Sr2Co3Ge [R-3m] was studied in hybrid DFT (HSE06) (remark: doubtful: the cell isn't fully relaxed; without LO-TO splitting), where its top optical phonon equals 156 cm-1.
Within mBJ, MgCd2ZnO4 [R3m] (+5.4% shear strain between [0001] and [11-20]) is found to have a calculated smallest direct gap of 1.730 eV.
TeO2F2 [Pmm2] (on the lattice of WO2F2) was studied in SCAN+rVV10, where its density of states within about 0.4 eV of the Fermi level equals 0.074 states/eV per atom.
wurtzite zinc telluride [P6_3mc] (-1.2% biaxial strain in the (0001) plane) was studied in hybrid DFT (HSE06), where its calculated band gap equals 2.28 eV. When ZnTe (P63mc) is measured, the band gap is 2.3 eV (nanostructure, micro-photoluminescence of single nanowires at room temperature).
Sn2GeSi9 [P3m1] (-1.2% uniaxial strain along [0001]) was studied in SevenNet-l3i5 (machine-learned potential) (remark: without LO-TO splitting), where its top optical phonon equals 426 cm-1.
Y6MoO12 [R-3] (-1.5% uniaxial strain along [11-20]) was studied in DFT (r2SCAN), where its lattice constant c equals 9.357 Å, its density equals 5.357 g/cm³, its mean distance to the nearest neighbour equals 2.088 Å, its shortest distance from O to its first shell of neighbours equals 1.922 Å, its longest distance from O to its first shell of neighbours equals 2.293 Å and its mean transverse strain equals 0.486 %.
Within PET-OMat-S (machine-learned potential), Zr2VCN2 [Cm] is found to have a shear modulus (Hill average) of 96.93 GPa, a Young's modulus (Hill average) of 253.4 GPa, a Poisson's ratio (Hill average) of 0.307, a longitudinal speed of sound in a polycrystal of 7.295 km/s, a transverse speed of sound in a polycrystal of 3.849 km/s and an elastic Debye temperature of 566.5 K.
Within r²SCAN+SOC, ScTa3Zr2 [P-62m] is found to have a density of states within about 0.2 eV of the Fermi level of 1.245 states/eV per atom.
Within DFT (PBEsol), Na2BF5 [I41/amd] is found to have an elastic constant C44 of 20.39 GPa, a highest zone-centre vibration of the computed cell of 1061 cm⁻¹, a Poisson's ratio (Hill average) of 0.274, a longitudinal speed of sound in a polycrystal of 4.693 km/s, a transverse speed of sound in a polycrystal of 2.618 km/s and an elastic Debye temperature of 363.0 K.
V2CO [R3m] was studied in revTPSS, where its volume equals 9.0 Å³/atom.
LaTaO4 [I41/a] was studied in hybrid DFT (HSE06), where its density equals 7.533 g/cm³, its mean distance to the nearest neighbour equals 1.974 Å, its lattice constant a equals 5.402 Å, its lattice constant c equals 11.60 Å and its mean distance from the Ta site to its 4 nearest neighbours equals 1.868 Å.
Within hybrid DFT (HSE06), GaIn4As3Sb2 [R3m] is found to have a calculated band gap of 0.00 eV.